We ran r2SCAN+D3(BJ) on C<sub>16</sub>H<sub>11</sub>ClO in P1 and found that its calculated smallest direct gap is 2.377 eV. When GdOCl (gadolinium oxychloride) in P4/nmm (under uniaxial strain of +3% in the [001] direction, other dimensions fixed) is calculated with GAM, the net magnetic moment is 2.33 μB per atom. When Fe<sub>2</sub>NbV<sub>3</sub> in P4/mmm is calculated with LDA, the net magnetic moment is 0.17 μB per atom. When AlAs<sub>3</sub>In<sub>2</sub> in I4/mmm is calculated with r2SCAN+D4, the density of states within about 0.2 eV of the Fermi level is 0.468 states/eV per atom. When BaCaScTiO₆ in F4̄3m is calculated with HSE, the volume is 12.9 Å³ per atom. We ran MACE-MPA-0+D3(BJ) (machine-learned potential) on BiGeTe<sub>3</sub> in P-31m and found that its formation energy is -0.16 eV per atom. When AsCdInS in R3m is calculated with GGA-PBEsol, the shear modulus (Hill average) is 22.25 GPa, the Young's modulus (Hill average) is 59.12 GPa, the elastic constant C11 is 93.89 GPa, the elastic constant C12 is 42.77 GPa, the elastic constant C13 is 36.35 GPa and the elastic constant C33 is 98.82 GPa. We ran rVV10 on C<sub>2</sub>H<sub>8</sub>CdI<sub>2</sub>N<sub>4</sub>S<sub>2</sub> in P2<sub>1</sub>/c and found that its volume is 15.5 Å³ per atom. In the lab, C2H8CdI2N4S2 (P21/c) shows a volume of 15.94 Å³/atom (293 K, diffraction). When CoNi<sub>3</sub> in I4/mmm (using the PtNi<sub>3</sub> cell parameters) is calculated with r2SCAN+rVV10, the density of states within about 0.2 eV of the Fermi level is 1.316 states/eV per atom, the spin polarisation near the Fermi level is -77.95 % and the largest spin moment on one atom is 2.165 μB. As measured, unstrained CoNi3 (alloy, Fm-3m) has an ordered moment of 1.9 μB (for Co, neutron diffuse scattering). We ran GGA-PBEsol on Cu<sub>2</sub>S<sub>2</sub>SeSn in Cmc2<sub>1</sub> and found that its calculated band gap is 0.00 eV. We ran MS2 on CaInSeS in R3m (remark: doubtful: it includes the strain energy of another functional's geometry) and found that its formation energy is -1.17 eV per atom. We ran r2SCAN+SOC on La2Ni4Sb2CN in C2/m and found that its density of states within about 0.2 eV of the Fermi level is 0.674 states/eV per atom. When TiIrSi in P-62m is calculated with HSE, the calculated band gap is 0.00 eV. We ran GW (G₀W₀@r2SCAN) on a two-dimensional structure of Mo<sub>2</sub>S<sub>2</sub>SeTe (biaxial in-plane strain ε = +0.8%) and found that its calculated smallest direct gap is 2.169 eV. When Sc2ZrAs3 in I4/mmm (on the lattice of Sc2TiAs3) is calculated with r²SCAN, the density of states within about 0.2 eV of the Fermi level is 0.265 states/eV per atom. We ran r2SCAN+D3(BJ) on S<sub>4</sub>Sn<sub>3</sub>TaTe<sub>4</sub> in Pm and found that its density of states within about 0.4 eV of the Fermi level is 0.283 states/eV per atom. We ran MACE-MPA-0 (machine-learned potential) on NiRu<sub>2</sub>Sn in P4/mmm and found that its volume is 14.5 Å³ per atom. We ran r2SCAN+D3(BJ) on C<sub>14</sub>H<sub>4</sub>S<sub>12</sub> in P-1 (uniaxial [010] strain of +3%) (remark: doubtful: the cells may differ in a second way, such as a distortion that only some of them made, so their differences needn't come from the stated change) and found that its hole mass (harmonic mean over directions) is 1.436 m_e, its energy relative to the unstrained cell is 1.368 meV/atom and its uniaxial stress, positive in tension is 0.489 GPa. We ran SG4 on AlIr<sub>6</sub>Y<sub>2</sub> in C2/m and found that its density of states within about 0.2 eV of the Fermi level is 0.716 states/eV per atom. When GeLuO<sub>6</sub>Te in P312 is calculated with SOGGA11, the formation energy is -1.53 eV per atom. When CoGa<sub>2</sub>HgSr in P4/mmm is calculated with GGA-PBEsol, the reflectance at 589 nm is 56.31 %, the extinction coefficient at 589 nm is 3.404, the refractive index at 193 nm is 0.936 and the extinction coefficient at 193 nm is 1.877. We ran rigid-ion Morse (force field) on NiCr2TiO6 in R3 and found that its shear modulus (Hill average) is 107.0 GPa, its Young's modulus (Hill average) is 274.9 GPa, its elastic constant C11 is 368.0 GPa, its elastic constant C12 is 150.1 GPa, its elastic constant C13 is 134.3 GPa and its elastic constant C33 is 340.2 GPa. When Ru<sub>8</sub>W in I4/mmm is calculated with LAK (remark: doubtful: it includes the strain energy of another functional's geometry), the formation energy is 0.12 eV per atom. We ran HSE on Li<sub>2</sub>Lu<sub>2</sub>PbPd<sub>2</sub>Si in R3m and found that its mean electron effective mass is 0.31 electron masses. We ran TASK on Cr<sub>2</sub>ScSi<sub>2</sub> in I4/mmm (using the SmCr<sub>2</sub>Si<sub>2</sub> cell parameters) (remark: doubtful) and found that its net magnetic moment is 1.24 μB per atom. When Cd<sub>2</sub>HgS<sub>2</sub>Se in P3m1 is calculated with GGA-PBEsol, the elastic constant C44 is 13.86 GPa, the Poisson's ratio (Hill average) is 0.374, the longitudinal speed of sound in a polycrystal is 3.625 km/s, the transverse speed of sound in a polycrystal is 1.627 km/s and the elastic Debye temperature is 184.0 K. When Br<sub>4</sub>CaSn in C2/m is calculated with LDA, the hole mass (harmonic mean over directions) is 0.585 m_e. We ran r2SCAN+rVV10 on Pb<sub>2</sub>Se<sub>3</sub> in R-3m and found that its volume is 27.4 Å³ per atom. When Ag<sub>4</sub>CdSc<sub>5</sub> in P4/mmm is calculated with OFR2 (remark: doubtful: the average over energy may be far from the value at the Fermi level itself, and can even change the other way), the density of states within about 0.2 eV of the Fermi level is 0.792 states/eV per atom. When CSr<sub>3</sub> in Cmme is calculated with N12, the volume is 35.8 Å³ per atom. We ran HSE on RbLiHfF6 in P312 and found that its volume is 17.4 Å³ per atom. When Co<sub>4</sub>Ni<sub>3</sub>Pt<sub>3</sub> in P3m1 is calculated with vdW-DF2, the volume is 13.8 Å³ per atom.